Simulation summary

Q: What does r2SCAN meta-GGA give for Ti4CoAg (P4/mmm)?
A: The K0 is 130 GPa.

Q: What does r2SCAN meta-GGA give for InGaS3 (P61)?
A: The K0 is 32 GPa.

Task: estimate the r2SCAN meta-GGA result for TmZnSn2 (P4/nmm).
Answer: K0 70 GPa

Task: estimate the r2SCAN+U result for delafossite AgCrO2 (R-3m).
Answer: K0 162 GPa

Q: What does r2SCAN meta-GGA give for La2YGa2 (P4/mbm)?
A: The K0 is 53 GPa.

Q: What does r2SCAN meta-GGA give for Cu3FeS4 (I-42m)?
A: The K0 is 86 GPa.

Q: What does r2SCAN+rVV10 give for C6H22N4OS3Sn (P-1)?
A: The K0 is 19 GPa.

Task: estimate the r2SCAN+rVV10 result for C16H26Co2O4P2 (P-1).
Answer: K0 10 GPa

Q: What does r2SCAN+rVV10 give for Er6MnTe2 (P-62m)?
A: The K0 is 62 GPa.

Task: estimate the r2SCAN meta-GGA result for CaMgGe2O6 (C2/c).
Answer: K0 99 GPa

Q: What does r2SCAN meta-GGA give for Ca3YPt8 (R3m)?
A: The K0 is 154 GPa.

Q: What does r2SCAN+rVV10 give for Ba2CaSn2Sb4 (C2/m)?
A: The K0 is 29 GPa.

Q: What does r2SCAN+rVV10 give for As2Te2Se (R-3m)?
A: The K0 is 36 GPa.

Task: estimate the r2SCAN meta-GGA result for Mn2Co3Ga (Cmmm).
Answer: K0 165 GPa

Q: What does r2SCAN+rVV10 give for In2Bi (P63/mmc)?
A: The K0 is 45 GPa.

Task: estimate the r2SCAN meta-GGA result for W3Ni2N (P4132).
Answer: K0 327 GPa

Q: What does r2SCAN meta-GGA give for AgMg(SO4)2 (P-1)?
A: The K0 is 35 GPa.

Q: What does r2SCAN meta-GGA give for YPt2ZnAl (I-4m2)?
A: The K0 is 133 GPa.

Q: What does r2SCAN meta-GGA give for Mg(HSO4)2 (P21/c)?
A: The K0 is 37 GPa.

Q: What does r2SCAN meta-GGA give for Sc3TeS (P21/m)?
A: The K0 is 78 GPa.

Q: What does r2SCAN meta-GGA give for TbCuW2O8 (P-1)?
A: The K0 is 123 GPa.

Task: estimate the r2SCAN meta-GGA result for La2AgAl3 (P63/mmc).
Answer: K0 72 GPa

Task: estimate the r2SCAN meta-GGA result for ScV2Al20 (Fd-3m).
Answer: K0 103 GPa

Q: What does r2SCAN meta-GGA give for Rh2CuGa (Fm-3m)?
A: The K0 is 216 GPa.

In the lab, SrRuO3 (orthorhombic perovskite, Pnma) shows a bulk modulus of 192 GPa (powder, 300 K, high-pressure XRD equation of state).
Q: What does r2SCAN meta-GGA give for SrRuO3 (P63/mmc)?
A: The K0 is 133 GPa.

Task: estimate the r2SCAN meta-GGA result for YGaSi (P3m1).
Answer: K0 77 GPa

Task: estimate the r2SCAN meta-GGA result for CaCu9Sn4 (I4/mcm).
Answer: K0 105 GPa

Task: estimate the r2SCAN meta-GGA result for ScZr2Al3 (Imma).
Answer: K0 99 GPa

Q: What does r2SCAN+rVV10 give for Tl3Mg2UTe6 (C2/m)?
A: The K0 is 36 GPa.

Q: What does r2SCAN meta-GGA give for Mg2ZnTeO6 (R3)?
A: The K0 is 147 GPa.

Task: estimate the r2SCAN meta-GGA result for SrTiF6 (Fm-3m).
Answer: K0 54 GPa

Task: estimate the r2SCAN meta-GGA result for BaPdPtAl (R3m).
Answer: K0 65 GPa